Calculated properties

At the N12 level, BaHCl2 (P2/m) shows a volume of 24.5 Å³/atom. According to MACE-MPA-0 (machine-learned potential), La2Hf2O7 (C2/m) (remark: without LO-TO splitting) has a top zone-centre optical mode of 707 cm-1. Experiment gives La2Hf2O7 (pyrochlore, Fd-3m) a highest zone-centre phonon of 755 cm⁻¹ (powder, highest Raman-active mode, F2g, Raman spectroscopy). According to EAM (force field), Pt4AgTiCu4 (Pmmm) (-3% biaxial strain in the (100) plane) (remark: doubtful: it relaxed to a cell whose proportions differ from the given one's by over 8%) has a minimum optical phonon frequency ω_min at the Γ point (imaginary modes negative) of 37.15 cm-1. According to M11, H2InCl5 (P1, no. 1) has a theoretical lowest direct band-gap energy E_dir of 10.12 eV. According to r2SCAN, ZnRuSr2O6 (C2/m, no. 12) has a total magnetic moment per atom of 0.20 μB per atom. At the PBEsol level, Al3Zr2Ge (Pmm2, no. 25) shows a volume of 17.7 Å³/atom. According to HSEsol, NiCuSb (P4/nmm, no. 129) has a volume of 14.9 Å³/atom. At the HSE06 level, GaY2Sc3N6 (P3m1, no. 156) (constrained to the Sc3In2GaN6 lattice) shows a theoretical VBM–CBM gap of 3.01 eV. At the HSE06 level, CaRhN (P42/mmc) shows a volume of 16.3 Å³/atom. According to r2SCAN, In2ScYN4 (I-4m2, no. 119) (remark: doubtful) has a reciprocal of the direction-averaged inverse hole effective mass of 0.818 m_0. According to r2SCAN, NbYO4 (C2/m, no. 12) (remark: without LO-TO splitting) has a top zone-centre optical mode of 847 cm-1. In the lab, NbYO4 (M fergusonite (monoclinic), C2/c) shows a highest zone-centre phonon of 815 cm⁻¹ (powder, Raman-active modes only, Raman spectroscopy). At the optB88-vdW level, MgTe (P42/mnm, no. 136) shows a volume of 36.5 Å³/atom. In the lab, MgTe (P63mc) shows a volume of 32.42 Å³/atom (diffraction). According to MACE-MPA-0 (machine-learned potential), AuCoSr4 (P4/mmm, no. 123) has a C11 of 31.11 GPa, a C12 of 25.63 GPa, a C13 of 4.29 GPa, a C33 of 50.75 GPa and a C44 of -0.83 GPa. According to LDA, AlZn2SbSO5 (P1) has a m_e* of 0.22 m_0. According to r2SCAN, Sc2Se2S (Immm, no. 71) has a lattice parameter along the a axis of 3.732 angstrom, a unit-cell edge length b of 5.397 angstrom, a c of 11.52 angstrom, a ρ of 4.007 g/cm^3, a nearest-neighbor distance averaged over all atoms of 2.629 angstrom and an average bond length from S to its 4 closest atoms of 2.599 angstrom. According to PET-OMAD-S+D3(BJ) (machine-learned potential), kesterite-type ZnCu2GeS4 (+2% equibiaxial strain in (100)) has an E_strain of 3.748 meV/atom and an average in-plane stress (σ_xx + σ_yy)/2 (tensile > 0) of 1.720 GPa. At the PET-OMat-S (machine-learned potential) level, Bi2Co2VTi (P-4m2, no. 115) shows a formation energy of -0.04 eV/atom. At the PBEsol level, Heusler InPd2Zr shows a volume of 17.4 Å³/atom. At the r2SCAN level, GaHfSi (Imma, no. 74) shows a D(E) averaged from about 0.2 eV below to about 0.2 eV above E_F of 0.565 states/eV per atom, a Drude ħω_p (rms average over x, y and z) of 5.708 eV and a mean ρ_0 × λ over crystal directions of 9.388 10⁻¹⁶ Ω m². According to PBEsol, YInSc2N4 (R3m, no. 160) has a m_e* of 0.40 m_0. According to PET-OMat-S (machine-learned potential), Al5Ag4Ni (P4/mmm, no. 123) (remark: doubtful: the cell is unstable against strain in DFT) has a C44 of 2.61 GPa and a Poisson's ratio from the Hill-averaged bulk and shear moduli of 0.440. At the r²SCAN+SOC level, InZnTiHf (P4mm, no. 99) (biaxially strained by +2.4% in the (001) plane, cell otherwise fixed) shows a D(E) averaged from about 0.2 eV below to about 0.2 eV above E_F of 0.978 states/eV per atom, a mean Fermi velocity ⟨v_F⟩ of 2.495 10⁵ m/s, an E_strain of 14.93 meV/atom and an average in-plane stress (σ_xx + σ_yy)/2 (tensile > 0) of 5.129 GPa. According to r2SCAN, Ti4W (C2/m, no. 12) has a mean distance d_avg of the 8 nearest atoms from the Ti site of 2.825 angstrom. According to TM, TiHfSi (P4/nmm, no. 129) (uniaxially strained by +1.6% along [110]) has a D(E) averaged from about 0.2 eV below to about 0.2 eV above E_F of 0.813 states/eV per atom, an E_strain of 2.934 meV/atom and a longitudinal stress in uniaxial tension (+) or compression (−) of 3.803 GPa.